Computed values

HSE06+BSE predicts that Li2InGaO4 (I-4) (at 6 GPa) has a refractive index at 589 nm with excitons of 1.969.
G0W0+BSE gives NaAlAsH (P6<sub>3</sub>mc, No. 186) (+2% strain along [11-20], no Poisson relaxation) a refractive index at 589 nm with excitons of 2.823.
HSE06+BSE gives MgZnO<sub>2</sub> (P3m1, No. 156) (+4.5% strain along [0001], no Poisson relaxation) a refractive index at 589 nm with excitons of 2.005.
HSE06+BSE predicts that SrMgO2 (I41/amd) has a refractive index at 589 nm with excitons of 1.960.
HSE06+BSE predicts that CsAcF4 (P4/mmm) has a refractive index at 589 nm with excitons of 1.604.
HSE06+BSE gives HfGeO<sub>4</sub> (hafnium germanate) (I4<sub>1</sub>/amd, No. 141) a refractive index at 589 nm with excitons of 2.055.
HSE06+BSE predicts that Al<sub>3</sub>GaO<sub>6</sub> (Pc, No. 7) (under uniaxial strain of +2% in the [010] direction) has a refractive index at 589 nm with excitons of 1.925.
HSE06+BSE gives PbSi<sub>4</sub>C<sub>5</sub> (I-4, No. 82) a refractive index at 589 nm with excitons of 2.986.
HSE06+BSE gives Ba<sub>2</sub>ScTaO<sub>6</sub> (P4/mmm, No. 123) a refractive index at 589 nm with excitons of 2.290.
HSE06+BSE predicts that B3 magnesium telluride (under uniaxial strain of +1.2% in the [110] direction) has a refractive index at 589 nm with excitons of 2.760.
G0W0+BSE predicts that Ga<sub>2</sub>AlN<sub>3</sub> (I-4m2, No. 119) (pressurized to 5 GPa) has a refractive index at 589 nm with excitons of 2.253.
HSE06+BSE predicts that KTaO<sub>3</sub> (KTO) (Cmmm, No. 65) has a refractive index at 589 nm with excitons of 2.237. When KTaO3 (Pm-3m) is measured, the refractive index is 2.152 (single crystal, refractive index at 1539 nm).